crystal & symmetry & system & theory & remark & result & expt. \\
\hline
KSnTe$_2$ & I4/mcm, tetragonal & - & SevenNet-l3i5 (machine-learned potential) & - & E$_{form}$ -0.6 eV/atom & - \\
Ti$_2$NiAs & P2$_1$/m, monoclinic & - & PBEsol & - & E$_{form}$ -0.7 eV/atom & - \\
WCuRu3 & Cm & - & r2SCAN & - & average volume per atom 14 Å³/atom & - \\
La2AgPb & Fm-3m & - & optB86b-vdW & - & elastic constant C$_{44}$ 22.63 GPa; Voigt-Reuss-Hill Poisson ratio ν$_{VRH}$ 0.375; polycrystalline P-wave velocity 2.988 km/s; S-wave velocity of the polycrystalline material 1.335 km/s; Debye temperature from elastic wave velocities 145.2 K & - \\
ordered SnS$_{1.5}$Te$_{0.5}$ & P3m1, trigonal & +3% uniaxial strain along [1-100], other dimensions held & rev-vdW-DF2 & - & D(E) averaged from about 0.2 eV below to about 0.2 eV above E$_F$ 0.254 states/eV per atom; E$_{strained}$ − E$_{unstrained}$ 5.376 meV/atom; uniaxial normal stress (compression negative) 2.286 GPa & - \\
selenium monosulfide & P1, triclinic & - & LDA & doubtful & hole effective mass m$_h$* harmonically averaged over directions 0.799 m_0 & - \\
strontium gallium tantalate & I4/m, tetragonal & - & r2SCAN & - & calculated minimum direct energy gap 4.559 eV & - \\
Mg$_3$PtAu$_2$ & P4/mmm, tetragonal & - & LDA & - & average volume per atom 16 Å³/atom & - \\
MgIrSn$_2$ & Cmcm, orthorhombic & -1.5% uniaxial strain along [001] & r2SCAN & - & d$_{max}$ from Ir to its first coordination shell 2.961 angstrom; mean ε$_{trans}$ 0.503 % & - \\
PdTl$_2$F$_6$ & P$\bar{3}$m1, trigonal & - & r2SCAN & - & E$_{form}$ -1.8 eV/atom & - \\
fcc titanium & - & - & rev-vdW-DF2 & - & S-wave velocity of the polycrystalline material 2.705 km/s; Debye temperature from elastic wave velocities 352.4 K & Ti (P63/mmc): transverse speed of sound 3.125 km/s (polycrystal, 295 K); Ti (hcp, P63/mmc): Debye temperature 420 K (determined near 4 K) \\
TlSe-type In$_{0.5}$Ga$_{0.5}$Se & - & +2.4% biaxial strain in the (001) plane & r2SCAN+rVV10 & doubtful: the gap is so narrow that the bands may be crossed or inverted & calculated minimum direct energy gap 0.165 eV & - \\
Mg$_4$SiGeO$_8$ & F$\bar{4}$3m, cubic & -1.5% biaxial strain in the (001) plane & HSE12s & - & calculated minimum direct energy gap 6.593 eV & - \\
Ti$_4$Mn$_3$Fe & I4/mmm, tetragonal & +1.6% uniaxial strain along [001] & r2SCAN & - & unit-cell parameter a 4.168 angstrom; lattice parameter c 24.02 angstrom; density 6.562 g cm⁻³; average nearest-neighbor distance ⟨d$_{NN}$⟩ 2.564 angstrom; minimum distance from Ti to its nearest neighbors 2.562 angstrom; d$_{max}$ from Ti to its first coordination shell 2.580 angstrom & - \\
thortveitite-type indium disilicate & - & -0.8% uniaxial strain along [001] & PBEsol & - & E$_{strained}$ − E$_{unstrained}$ 0.448 meV/atom; uniaxial normal stress (compression negative) -1.143 GPa & - \\
TaPd$_2$Au & I4/mmm, tetragonal & - & PBEsol & without LO-TO splitting & maximum zone-center phonon frequency (no LO-TO splitting) 198 1/cm & - \\
Ti$_3$Cu$_4$ & I4/mmm, tetragonal & -0.8% uniaxial strain along [001] & PBEsol & - & D(E) averaged from about 0.2 eV below to about 0.2 eV above E$_F$ 0.550 states/eV per atom; spin polarization P close to the Fermi level 3.21 %; highest spin moment of any atom 0.247 μB; E$_{strained}$ − E$_{unstrained}$ 0.443 meV/atom; uniaxial normal stress (compression negative) -1.227 GPa & unstrained Ti3Cu4 (I4/mmm): ordered moment 0.17 μB (single crystal, for Ti, 5 K, single-crystal neutron diffraction) \\
MgHg4STe4 & Imm2 & - & optPBE-vdW & - & average volume per atom 34 Å³/atom & - \\
Li$_3$NbS$_3$Se & R3m, rhombohedral & - & PET-OMat-S (machine-learned potential) & - & average volume per atom 29 Å³/atom & - \\
Au$_6$PNbS$_8$ & P$\bar{4}$m2, tetragonal & - & SevenNet-l3i5 (machine-learned potential) & - & average volume per atom 30 Å³/atom & - \\
η-AuSn$_4$ & Ccce, orthorhombic & +3% uniaxial strain along [010] & r2SCAN & - & unit-cell parameter a 6.436 angstrom; b-axis length 12.40 angstrom; lattice parameter c 6.478 angstrom; density 8.633 g cm⁻³; average nearest-neighbor distance ⟨d$_{NN}$⟩ 2.893 angstrom; minimum distance from Sn to its nearest neighbors 2.893 angstrom & AuSn4 (Ccce): a = 6.547, b = 11.757, c = 6.496 Å (X-ray diffraction, on the paper's own axes); unstrained AuSn4 (Aea2): density 8.931 g/cm³ (297.8 K, specific gravity of alloy at this composition) \\
MoCrSb$_4$ & Cm, monoclinic & +1.2% biaxial strain in the (001) plane & PBEsol & - & D(E) averaged from about 0.4 eV below to about 0.4 eV above E$_F$ 0.541 states/eV per atom; highest spin moment of any atom 1.985 μB; E$_{strained}$ − E$_{unstrained}$ 3.139 meV/atom; mean in-plane stress σ$_∥$ (positive = tensile) 1.964 GPa & - \\
LiP$_3$O$_8$ & C2/m, monoclinic & - & LDA & doubtful & electron effective mass m* 1.30 m_0 & - \\
HfTa2W8 & C2/m & +1.5% uniaxial strain along [001], other dimensions held & r2SCAN & - & average nearest-neighbor distance ⟨d$_{NN}$⟩ 2.757 angstrom; minimum distance from Ta to its nearest neighbors 2.739 angstrom; d$_{max}$ from Ta to its first coordination shell 3.270 angstrom & - \\
2H-niobium disulfide & P6$_3$/mmc, hexagonal & -2% uniaxial strain along [11-20] & r2SCAN+D3(BJ) & - & lattice parameter c 11.96 angstrom; density 4.598 g cm⁻³; average nearest-neighbor distance ⟨d$_{NN}$⟩ 2.460 angstrom; minimum distance from S to its nearest neighbors 2.460 angstrom; d$_{max}$ from S to its first coordination shell 2.474 angstrom; mean ε$_{trans}$ 0.481 % & unstrained NbS2 (P63/mmc): a = 3.33, c = 11.95 Å (X-ray diffraction); unstrained NbS2 (hexagonal, P63/mmc): density 4.41 g/cm³ \\
GaSiSbN$_4$ & R3, rhombohedral & - & LDA & - & calculated minimum direct energy gap 1.514 eV & - \\
PCl5 & P21/c & - & HSE06+D3 & - & electron effective mass m* 1.21 m_0 & - \\
Ta$_2$NbMo$_3$ & R$\bar{3}$m, rhombohedral & - & PET-MAD-S 1.6 (machine-learned potential) & without LO-TO splitting & maximum zone-center phonon frequency (no LO-TO splitting) 380 1/cm & - \\
Ta$_2$WAl & P4/mmm, tetragonal & - & optPBE-vdW & - & D(E) averaged from about 0.2 eV below to about 0.2 eV above E$_F$ 0.572 states/eV per atom; average Fermi velocity 3.577 10⁵ m/s; Voigt–Reuss–Hill shear modulus 82.50 GPa; Hill-averaged Young's modulus 216.7 GPa; elastic constant C$_{11}$ 264.7 GPa; elastic constant C$_{12}$ 170.0 GPa & - \\
Ga$_2$BN$_3$ & Imm2, orthorhombic & at 10 GPa & r2SCAN & - & d$_{max}$ from N to its first coordination shell 1.918 angstrom; volumetric strain -3.856 % & - \\
Sr3Cu2Zn2Sb4 & P-3m1 & - & PBEsol & - & bulk modulus 51 GPa & - \\
Nb$_2$MoTe$_6$ & C2/m, monoclinic & +0.5% biaxial strain in the (100) plane & r2SCAN+D3(BJ) & doubtful & D(E) averaged from about 0.2 eV below to about 0.2 eV above E$_F$ 0.297 states/eV per atom & - \\